DFT results

In2TeS (P3m1, trigonal)
functional: LDA
energy of formation: -0.40 eV per atom

BiInSe3 (C2/m)
functional: PET-OMat-S+D3(BJ) (machine-learned potential)
bulk modulus: 36 GPa

Sn3S4TeSe (P3m1, trigonal)
functional: PBE
density of states within about 0.4 eV of the Fermi level: 0.198 states/eV per atom

SiGeC2 (P4/mmm, tetragonal), (110) face, 8.5 Å thick film
functional: PBE
surface energy: 0.76 J/m²

Cd2STe (P3m1), In substituting for Cd (next to 3 S and 1 Te), under +3% of biaxial strain in the (0001) plane (on the ordered crystal's own axes), 1 in 18
functional: rev-vdW-DF2
substitution energy: 0.44 eV

VMoCo2Si2 (P-4m2)
functional: PBE
volume: 13.7 Å³ per atom

BaNa2S2 (P-3m1, trigonal), As dopant on a S site (As_S), sublattice concentration 1/12
functional: r2SCAN
substitution energy: 3.38 eV

WSiC2 (R3m), B substituting for C (4-fold site), 1 in 14
functional: r2SCAN
substitution energy: 0.56 eV

SnSi5C6 (P3m1), neutral Si vacancy (site 1 of 5), 36-atom cell
functional: vdW-DF
remark: doubtful: the moment doesn't fit the electron count, so bands are partly filled on this k-mesh
net spin moment of the cell: 1.502 μB
largest spin moment on one atom: 0.473 μB

Sn3SSe5, Sb dopant on a Se site (Sb_Se) (site 3 of 5) in a sheet, sublattice concentration 1/15
functional: PBEsol
remark: doubtful
work function: 5.36 eV

WMo3SeTe7 (P3m1, trigonal), neutral Te vacancy (V_Te) (site 7 of 7), calculated in a cell of 36 atoms
functional: r²SCAN+rVV10
mean outward shift of the defect site's first shell of neighbours: -0.233 Å
largest shift of a host atom: 0.268 Å

NbP (I41md), (110) surface, 5.9 Å film
functional: PBE
remark: doubtful: it includes the strain energy of another functional's geometry
surface energy: 2.16 J/m²

Cr2Cl3Br3 (R3), sheet, 1 layer
functional: rev-vdW-DF2
remark: doubtful
electron affinity: 4.76 eV

MoP (P63/mmc, hexagonal), (11-20) face, 6.4 Å thick film
functional: PBEsol
mean distance to the nearest neighbour: 2.361 Å
distance between the film's outermost nuclei: 5.119 Å
shortest distance between two atoms: 2.304 Å

Pb3S2Se (P-3m1, trigonal), (11-20) face, 8.4 Å thick film
functional: rev-vdW-DF2
ionization potential: 4.59 eV

Zr2CS MAX phase, neutral H interstitial (H_i), calculated in a cell of 32 atoms
functional: PBEsol
density of states within about 0.4 eV of the Fermi level: 0.241 states/eV per atom

GeBi3SbTe7 (P3m1, trigonal), neutral Sb-on-Bi antisite defect (Sb_Bi) (site 3 of 3), calculated in a cell of 36 atoms
functional: rev-vdW-DF2
mean outward shift of the defect site's first shell of neighbours: -0.049 Å
largest shift of a host atom: 0.068 Å

GaCCl (P-3m1), sheet, 1 layer
functional: LDA
energy of formation: -0.19 eV per atom

AlGaAs2 (P-4m2, tetragonal), (100) face, 14.3 Å thick film
functional: LDA
electron affinity: 4.35 eV

WMoTe4 (Pmmn, orthorhombic), isolated sheet, 2-layer
functional: optB88-vdW
cleavage energy: 0.37 J/m²

In3Ga2As5 (Cm, monoclinic), neutral Li interstitial (Li_i), 30 atoms per supercell, pure elements as reference
functional: MACE-MPA-0 (machine-learned potential)
defect formation energy: -0.36 eV

BP (R3m, rhombohedral), O dopant on a P site (O_P), sublattice concentration 1/25
functional: PBEsol
remark: doubtful: the moment doesn't fit the electron count, so bands are partly filled on this k-mesh
net spin moment of the cell: 0.769 μB
largest spin moment on one atom: 0.080 μB

InAlN2 (P3m1, trigonal)
functional: r2SCAN
calculated widest gap near the Fermi level: 1.379 eV
calculated gap between filled and empty levels: 1.379 eV
measured: Al0.5In0.5N (alloy, wurtzite, P63mc): optical gap 2.56 eV (film, sputtered on sapphire, degenerate n-type 10^20-10^21 cm-3, Burstein-Moss shifted)

IrSbS (Pmn21, orthorhombic)
functional: PET-OMat-S (machine-learned potential)
volume: 19.7 Å³ per atom
measured: IrSbS (Pca21): volume 18.23 Å³/atom (diffraction)

β-brass (CuZn) (Pm-3m), (110) surface, 12.3 Å film
functional: MS2
calculated band gap: 0.00 eV
measured: bulk CuZn (Pm-3m): band gap 0 eV (metallic, no gap)

CdZnS2 (R3m, rhombohedral), (11-20) face, 7.9 Å thick film
functional: LDA
ionization potential: 6.24 eV

half-Heusler MnPtSb, neutral Sb-on-Mn antisite defect (Sb_Mn), 24 atoms per supercell, pure elements as reference
functional: PET-OMat-S (machine-learned potential)
defect formation energy: 0.67 eV

PdSe2 (Pa-3), (110) surface, 6.7 Å film
functional: PBEsol
mean distance to the nearest neighbour: 2.409 Å
distance between the film's outermost nuclei: 6.282 Å
shortest distance between two atoms: 2.365 Å

wurtzite MgTe, (11-20) face, 20.5 Å thick film
functional: PBEsol
electron affinity: 3.38 eV

Hf2ZrSe6 (P-3m1), P substituting for Se (site 2 of 3), 16.7% P
functional: LDA
remark: doubtful
net spin moment of the cell: 0.013 μB
largest spin moment on one atom: 0.005 μB

IrPtO4 (Cmmm, orthorhombic)
functional: PBE
volume: 11.1 Å³ per atom

TiPdSi (F-43m, cubic), (110) face, 10.3 Å thick film
functional: PBEsol
ionization potential: 4.21 eV